DFT results

formula & space group & theory & result & measured \\
\hline
In1 Pd2 Y1 & P6$_3$/mmc & r2SCAN meta-GGA & mass density 8.56 g/cc; energy relative to competing phases -20 meV/atom; cohesive energy 4.56 eV atom⁻¹; electronic density of states at the Fermi level N(E$_F$) 0.58 per eV per atom & - \\
Cs1 Ga1 S3 & Cc & HSE06 hybrid DFT & calculated lowest direct bandgap 3.69 eV & Cs1 Ga1 S3 (P21/c): band gap 2.78 eV (powder, optical absorption edge) \\
Ba2 Ga1 Tl3 & Cm & r2SCAN meta-GGA & total magnetic moment per atom 0.00 μB per atom & - \\
Na1 P1 Sn1 & R3m & HSE06+D3 & mean atomic volume 24.2 Å³ per atom & - \\
As1 Sr1 & R$\bar{3}$m & r2SCAN+rVV10 & mass density 4.42 g/cc; energy relative to competing phases 56 meV/atom; cohesive energy 3.74 eV atom⁻¹; electronic density of states at the Fermi level N(E$_F$) 0.34 per eV per atom & - \\
ordered SClI & C2/c & rev-vdW-DF2 & mean atomic volume 34.3 Å³ per atom & - \\
Hg1 O5 Te2 & P2$_1$ & r2SCAN+rVV10 & total magnetic moment per atom 0.00 μB per atom & - \\
Be1 F4 Sn1 & C222$_1$ & r2SCAN meta-GGA & ε$_∞$ 2.47; lowest zone-center optical phonon frequency 44 1/cm; highest zone-centre vibrational frequency including the LO shift 902 1/cm & - \\